Simulation summary

- triclinic C4H5BrClN3 (P-1), biaxially strained by +3% in the (001) plane: HISS computed band gap 4.07 eV
- orthorhombic TiV2Cr intermetallic (Immm): DFT (PBEsol) computed band gap 0.00 eV
- monoclinic Ge2ZnO2Cl2 (C2/m): DFT-LDA computed band gap 2.26 eV
- cubic NbPd7 intermetallic (Fm-3m), under 3 GPa: hybrid DFT (HSE06) computed band gap 0.00 eV
- monoclinic NiGa2P3 (nickel gallium phosphide) (Cm): DFT (PBEsol) computed band gap 0.00 eV
- orthorhombic BaZnPbGa2 intermetallic (Imm2): hybrid DFT (HSE06) computed band gap 0.00 eV
- tetragonal Rh3IrAl4 intermetallic (P4/mmm), biaxially strained by +1% in the (110) plane: hybrid DFT (HSE06) computed band gap 0.00 eV
- monoclinic Sn3Ge2Si7 (Cm), ε_[001] = +2.4%, uniaxial: DFT-LDA computed band gap 0.00 eV
- rhombohedral Ag2TeCl6 (R-3), biaxially strained by -1% in the (11-20) plane: r²SCAN+D3(BJ) computed band gap 2.71 eV
- AgLiIn2Te4 (P1): hybrid DFT (HSE06) computed band gap 0.59 eV
- tetragonal Ba3In2O6 (barium indium oxide) (I4/mmm), ε_[100] = +0.75%, uniaxial: hybrid DFT (HSE06) computed band gap 2.09 eV; vs observed: unstrained Ba3In2O6 (tetragonal, I4/mmm): band gap 2.8 eV (powder)
- tetragonal NaCdPS4 (I-4): hybrid DFT (HSE06) computed band gap 3.95 eV
- tetragonal LuCo2As2 (lutetium cobalt arsenide) (I4/mmm): PBEsol+DMFT computed band gap 0.00 eV
- tetragonal Ni8Li intermetallic (I4/mmm): hybrid DFT (HSE06) computed band gap 0.00 eV
- tetragonal Na2Sc2As2O (I4/mmm), uniaxial strain ∥ [001]: +3.6%, transverse dimensions constant: hybrid DFT (HSE06) (remark: doubtful) computed band gap 0.28 eV
- monoclinic C20H8Cl4N2 (P2_1/c): HISS computed band gap 1.01 eV